Calculated properties

Within DFT-PBEsol, MgZn5O6 in Cm (ε_[100] = -2%, uniaxial) is found to have a volume per atom of 11.8 Å3/atom.

Pd2Si in P63/mmc (at 4.5 GPa) was studied in DFT-r2SCAN, where its a-axis lattice constant equals 4.147 Å, its unit cell dimension c equals 5.565 Å, its volumetric mass density equals 9.651 g/cm^3, its average nearest-neighbor distance equals 2.519 Å, its shortest bond length from Pd to its first coordination sphere equals 2.395 Å and its largest Pd–ligand distance in the first coordination shell equals 2.783 Å. In the lab, Pd2Si (P-62m) at ambient pressure shows a density of 9.59 g/cm³.

Sn2SSe3 in P3m1 was studied in PBE+D3(BJ), where its volume per atom equals 24.8 Å3/atom.

monoclinic sodium hydroxide was studied in DFT-PBE, where its volume per atom equals 11.2 Å3/atom. Measurements on it find a volume of 10.98 Å³/atom (diffraction).

PbTiO3 in Amm2 was studied in DFT-PBE (remark: without LO-TO splitting), where its highest-frequency Γ mode without LO–TO splitting equals 594 1/cm. Measurements on PbTiO3 (tetragonal perovskite, P4mm) find a highest zone-centre phonon of 626.8 cm⁻¹ (ceramic, 300 K, unpolarised Raman).

SnMgO2 in P4mm was studied in rVV10 (remark: doubtful), where its harmonic mean of the directional hole effective masses equals 1.721 mₑ.

Within DFT-PBE, a 2D slab of VPBr (biaxial in-plane strain ε = -1%) is found to have a density of electronic states g(E) within roughly 0.2 eV on either side of the Fermi level of 0.848 states/eV per atom and a maximum local spin moment of 0.255 Bohr magnetons.

Within revPBE, SrPbTiSnO6 in P4mm is found to have a theoretical energy band gap of 1.83 eV.

CsLiH4SO5 in Cm (+3% biaxial strain in the (001) plane) was studied in HSE06@PBE, where its theoretical minimum direct band gap equals 5.940 eV.

Within DFT-r2SCAN, HfTiN in Pmn21 (remark: doubtful: it includes the strain energy of another functional's geometry) is found to have a formation energy per atom of -1.41 eV/atom.

Within DFT-PBEsol, Cr6CdGe in Pm-3 (+1.6% biaxial strain parallel to (001)) is found to have a volumetric mass density of 8.134 g/cm^3, an average nearest-neighbor distance of 2.221 Å, a shortest bond length from Cr to its first coordination sphere of 2.069 Å, a largest Cr–ligand distance in the first coordination shell of 2.143 Å and a strain along the (001) plane normal of -1.025 %.

silica in P6222 was studied in DFT-PBEsol, where its formation energy per atom equals -2.88 eV/atom. In the lab, SiO2 (phase not stated) shows a formation enthalpy of -910.9 kJ/mol (298 K).

BeSO4 in F-43m was studied in PBE+D3(BJ), where its average electron effective mass equals 0.70 mₑ.

Within DFT-r2SCAN, a 2D slab of ScGe2SbS5 (uniaxially strained by -2% along a shortest lattice vector) (remark: doubtful) is found to have an E_vac − E_CBM of 5.57 eV.

Within vdW-DF-cx, Li4AgF5 in I4/mmm is found to have a formation energy per atom of -2.67 eV/atom.

Hf4Ti2CN5 in P-3m1 was studied in DFT-r2SCAN, where its formation energy per atom equals -1.71 eV/atom.